Simulation summary

We ran r²SCAN on Sn3Rh2RuU3 (No. 174) and found that its net magnetic moment μ is 0.71 Bohr magnetons per atom.
When HfPtSe3Te (Cm) (at 1.5 GPa) is calculated with TM, the mean density of states in a window of roughly ±0.2 eV centred on EF is 0.227 states/eV per atom.
When FeCrTa2 (No. 225) is calculated with PBEsol+DMFT, the largest long-lived d-shell local moment in the paramagnetic state is 0.257 μB, the maximum instantaneous local moment of a d shell is 1.770 μB and the quasiparticle mass enhancement is 1.286.
We ran GGA-PBEsol on Al3PtRu2 (No. 123) and found that its lowest q = 0 optical phonon frequency ν_opt (minus sign if imaginary) is 89.56 cm-1.
When ZrTa3Pt2Ge4 (Cm) is calculated with LDA, the calculated band gap Eg is 0.00 eV.
We ran r²SCAN on Ni5Pt4 (No. 87) and found that its formation enthalpy is -0.02 eV/atom.
We ran SevenNet-l3i5 (machine-learned potential) on NiFe7 (No. 225) (remark: not the ground state) and found that its aggregate compressional wave velocity VP is 5.052 km/s, its aggregate shear-wave velocity VS is 2.184 km/s and its θD from the mean sound velocity is 324.4 K.
We ran MS0 on C7H6Bi2 (No. 4) (remark: doubtful: it includes the strain energy of another functional's geometry) and found that its formation enthalpy is 0.20 eV/atom.
We ran r2SCAN+rVV10 on HfZr2MoTe8 (C2/m) and found that its mean density of states in a window of roughly ±0.4 eV centred on EF is 0.493 states/eV per atom.
We ran WC on manganese sulfate (No. 15) (remark: not the ground state) and found that its largest local spin magnetic moment μ_spin is 4.405 μB. Measurements on MnSO4 (orthorhombic, Cmcm) find an ordered moment of 4.8 μB (for Mn, 4.2 K).
When CaBa3Te2Se2 (No. 6) is calculated with AM05 (remark: doubtful: it includes the strain energy of another functional's geometry), the configurational energy (Cmmm ordering taken as zero) is -38.35 meV atom⁻¹.
When GaNa4I5 (No. 12) is calculated with r²SCAN (remark: doubtful), the CBM effective mass is 0.57 mₑ.
We ran r2SCAN+rVV10 on HgPbSe2 (No. 38) and found that its mean density of states in a window of roughly ±0.2 eV centred on EF is 0.281 states/eV per atom and its average electron speed at the Fermi level is 4.258 10⁵ m/s.
When PdTa3 (No. 65) (at 4 GPa) is calculated with r²SCAN, the unit cell dimension a is 3.447 Å, the cell parameter along the b axis is 4.412 Å, the unit-cell edge length c is 8.822 Å, the crystal density is 16.07 g/cm^3, the average nearest-neighbor distance ⟨dNN⟩ is 2.749 Å and the minimum first-shell distance around Ta is 2.732 Å.
We ran HSEsol on Hf3TiTa4Si4 (Amm2) and found that its mean density of states in a window of roughly ±0.4 eV centred on EF is 0.360 states/eV per atom.
We ran AM05 on AlGa6Mg (No. 123) (at 10 GPa) and found that its mean density of states in a window of roughly ±0.2 eV centred on EF is 0.344 states/eV per atom.
We ran HSE on hexagonal yttrium oxide (No. 164) and found that its calculated band gap Eg is 5.75 eV. Experimentally, Y2O3 (Ia-3) has a band gap of 5.6 eV (approximate).
When AlInCu2Se4 (No. 40) is calculated with PET-OMat-S (machine-learned potential), the G_VRH is 22.51 GPa, the VRH Young's modulus is 59.55 GPa, the frequency of the highest optical mode at Γ in the computed cell is 375.2 cm-1, the configurational energy (I-42m ordering taken as zero) is 29.95 meV atom⁻¹, the Hill-averaged Poisson ratio is 0.323 and the aggregate compressional wave velocity VP is 4.101 km/s.
When C18H10Cl2O2S2 (P-1) is calculated with r2SCAN+D3(BJ), the unit cell dimension a is 3.830 Å, the cell parameter along the b axis is 8.759 Å, the unit-cell edge length c is 11.20 Å, the crystal density is 1.748 g/cm^3, the average nearest-neighbor distance ⟨dNN⟩ is 1.266 Å and the minimum first-shell distance around C is 1.080 Å. As measured, it has a = 3.861, b = 8.825, c = 11.232 Å (single crystal, 130 K, single-crystal X-ray diffraction, on the paper's own axes).
We ran SevenNet-l3i5 (machine-learned potential) on CoNi3Mn (No. 107) and found that its elastic stiffness c11 is 114.1 GPa, its elastic stiffness c12 is 180.0 GPa, its elastic stiffness c13 is 145.7 GPa, its elastic stiffness c33 is 252.8 GPa and its elastic stiffness c44 is 124.3 GPa.
We ran PET-OMat-S (machine-learned potential) on CdScMg2 (No. 139) and found that its bulk modulus B0 is 47 GPa.
When Co3Cr2Mn (No. 12) is calculated with MACE-MPA-0 (machine-learned potential), the average volume per atom is 10.9 Å^3/atom.
When CoCr4Zr (No. 123) is calculated with GGA-PBEsol (remark: doubtful), the mean density of states in a window of roughly ±0.2 eV centred on EF is 1.007 states/eV per atom, the spin polarization near the Fermi level is 29.15 % and the largest local spin magnetic moment μ_spin is 1.118 μB.
We ran r2SCAN+D3(BJ) on C14H6Br2O2 (P-1) (at 2 GPa) (remark: doubtful) and found that its CBM effective mass is 2.77 mₑ.
When Ge5Si2 (R3m) (at 6 GPa) is calculated with r²SCAN, the average volume per atom is 20.6 Å^3/atom.
We ran r²SCAN on ZnCdGe2As4 (No. 82) (+1.6% uniaxial strain along [001]) and found that its average volume per atom is 24.1 Å^3/atom.
When YSc4GaN6 (P3m1) is calculated with GGA-PBEsol (remark: without LO-TO splitting), the highest Γ-point phonon frequency is 637 cm-1.
When SbGaSeTe2 (R3m) is calculated with rev-vdW-DF2, the mean density of states in a window of roughly ±0.2 eV centred on EF is 0.186 states/eV per atom.
We ran vdW-DF-cx on Sn2InCuO6 (No. 146) and found that its formation enthalpy is -1.44 eV/atom.
When Al5NAs2Bi2 (R3m) is calculated with PET-OMat-S (machine-learned potential), the lowest q = 0 optical phonon frequency ν_opt (minus sign if imaginary) is -98.53 cm-1.
We ran PBEsol+D3(BJ) on CSe (Pnma) (remark: doubtful) and found that its CBM effective mass is 1.47 mₑ.
When indium (No. 225) is calculated with M06-SX, the calculated band gap Eg is 0.00 eV. In experiments on In (I4/mmm), the band gap is 0 eV (a metal, no gap).